DFT results

| compound | space group | theory | formation energy from the elements [eV atom⁻¹] | measured |
|---|---|---|---|---|
| TbPO4 | I41/amd | HSE06+D3 | -3.26 | formation enthalpy -1969 kJ/mol (powder, 298.15 K, oxide-melt solution calorimetry) |
| SrO2 | I4/mmm | r2SCANh | -2.08 | formation enthalpy -153.6 kcal/mol (298 K) |